DFT results

compound & space group & case & method & atomic volume [Å³ per atom] & experiment \\
\hline
stannite Cu2CdSnSe4 & I-42m & - & PBEsol & 24.1 & volume = 24.26 Å³/atom (diffraction) \\
tetragonal Li₂BaS₂ & I4/mmm & - & PBEsol & 19.6 & - \\
trigonal HfTiOS & P-3m1 & - & PBEsol & 12.9 & - \\
monoclinic ordered CaGa₁.₅Al₀.₅ & Cm & - & r2SCAN-L & 21.0 & - \\
AgZnSn & P63mc & - & PET-MAD-S 1.6 (machine-learned potential) & 22.7 & - \\
InGaAl4P2As4 & Cm & +1% biaxial strain in the (100) plane & r2SCAN & 23.2 & - \\
orthorhombic AsOF & Pna2₁ & under uniaxial strain of +1% in the [001] direction & r2SCAN+D3(BJ) & 16.8 & - \\
trigonal ordered Ba₀.₅Ca₀.₅CuZn & P-3m1 & - & r2SCAN+SOC & 23.1 & - \\
tetragonal Hf₈Fe₃Ni & P422 & - & LDA & 16.9 & - \\
monoclinic BaHfAs₂O₈ & C2/m & - & MACE-MPA-0 (machine-learned potential) & 16.7 & - \\
monoclinic Pd₂InF₈ & C2/m & under uniaxial strain of +1% in the [010] direction & HSE06 & 14.3 & - \\
tetragonal Mg₂Pt₄Zn₂B & I4/mmm & - & LDA & 13.9 & - \\
rhombohedral BaAg₂Ga & R-3m & - & HSE06 & 27.3 & - \\
tetragonal TiSiC₂ & P-4m2 & under an applied pressure of 6 GPa & PBEsol & 11.3 & - \\
rhombohedral ordered In₀.₂₅Ga₀.₇₅P₀.₇₅As₀.₂₅ & R3m & - & LDA & 21.7 & - \\
rhombohedral Cs₃TlF₄ & R3m & - & PBEsol+D3(BJ) & 24.5 & - \\